Simulation summary

formula; space group; case; theory; remark; εs; measured
B4 MgO; -; -; DFT-PBEsol; -; 6.0; MgO (Fm-3m): static permittivity 9.65
ScInAl2O6; Cm; -; DFT-PBEsol; -; 20.0; -
trigonal PdCsO6I; P312; -; DFT-PBEsol; -; 8.0; -
tetragonal GaZn2PN4; I-4; -; DFT-PBEsol; -; 10.3; -
tetragonal HfBa2O4; I4/mmm; +1% biaxial strain parallel to (110); DFT-PBEsol; -; 34.1; -
CsAu; Pm-3m; -; DFT-PBEsol; -; 9.6; -
tetragonal KRbBrI; P4/mmm; -0.8% biaxial strain parallel to (110); DFT-PBEsol; -; 6.5; -
trigonal Al3Ga2InP6; P3m1; -; DFT-PBEsol; doubtful; 11.7; -
γ-Ta2Ba4O9; P63/m; -2.4% axial strain in the [1-100] direction; DFT-PBEsol; -; 17.4; -
trigonal Rb3Cl2Br; P-3m1; -; DFT-PBEsol; -; 5.4; -
rhombohedral AgF2H; R-3m; +2% biaxial strain parallel to (0001); DFT-PBEsol; -; 7.3; -
Zn2SiO4 phase II; -; -2% axial strain in the [001] direction; DFT-PBEsol; -; 9.4; unstrained Zn2SiO4 (willemite): static permittivity 6.6 (ceramic, millimeter-wave frequency)
triclinic CuSrBaAsO; P-1; -; DFT-PBEsol; doubtful; 24.6; -
tetragonal VGaO4; I41/amd; -; DFT-PBEsol; -; 11.9; -
rhombohedral Al3YO6; R-3; -; DFT-PBEsol; -; 12.9; -
tetragonal RbCsH2; P4/mmm; -2.4% biaxial strain parallel to (110); DFT-PBEsol; -; 12.1; -
rhombohedral ScKSSe; R3m; -; DFT-PBEsol; -; 14.9; -
tetragonal Cd2Mg2CsAs3; P4mm; -; DFT-PBEsol; doubtful; 18.8; -
CaBeSbH; P3m1; -; DFT-PBEsol; -; 16.1; -
CaMgV2O7; C2; -; DFT-PBEsol; -; 11.3; -
cubic RhZrLiGe; F-43m; -; DFT (LDA); -; 27.9; -
monoclinic AlGaBP3; Cm; -; DFT-PBEsol; doubtful; 11.6; -
tetragonal CsLi2ICl2; I-42m; -; DFT-PBEsol; -; 7.0; -
Li3N; P6/mmm; +2% biaxial strain in the (0001) plane; AM05; doubtful; 11.9; unstrained Li3N (P6/mmm): static permittivity 10.5 (in the basal plane, infrared reflectivity)
H-type La2Si2O7; -; under uniaxial strain of +1.6% in the [010] direction, other dimensions fixed; DFT-r2SCAN; -; 14.6; -
orthorhombic Ga2SeTe2; Imm2; -; DFT-PBEsol; doubtful; 13.9; -
tetragonal CuLaOSe; P4/nmm; -; DFT-PBEsol; -; 20.4; -
orthorhombic AlInPAs; Pmm2; -; DFT-PBEsol; doubtful; 13.2; -
Cd2SnO4; Fddd; -; SG4; doubtful; 18.1; -
Cs5AuAs2; R-3m; -; DFT-PBEsol; doubtful; 17.2; -
rock-salt NaF; Fm-3m; +0.8% biaxial strain in the (001) plane; DFT-PBEsol; -; 5.3; unstrained NaF (Fm-3m): static permittivity 5.05
monoclinic Pd2Ba2TeSeO12; C2; -; DFT-PBEsol; -; 11.2; -